Q: What does MS1 give for Mg3Au2Ge4 (C2/m, No. 12) (remark: doubtful)?
A: The DOS within ~0.4 eV of E_F is 0.304 states/eV per atom.

Q: What does DFT-PBEsol give for neutral interstitial osmium in RuOsTe4 (P2/m, No. 10) (24-atom supercell, referenced to the pure elements)?
A: The E_form is 3.21 eV.

Task: estimate the DFT-HSE06 result for a neutral germanium vacancy (site 1 of 2) in GeI2 (R-3m, No. 166) (calculated in a cell of 36 atoms).
Answer: calculated widest band gap in the vicinity of the Fermi level 2.485 eV and calculated energy gap between occupied and unoccupied states 0.000 eV
Experiment gives undoped GeI2 (P-3m1) a band gap of 2.59 eV (optical measurement).

Task: estimate the DFT-HSE06 result for a (100)-oriented surface of YRhBi2 (P4/nmm, No. 129) (t_film = 6.8 Å) (remark: doubtful: it includes the strain energy of another functional's geometry).
Answer: surface energy γ 0.73 J m-2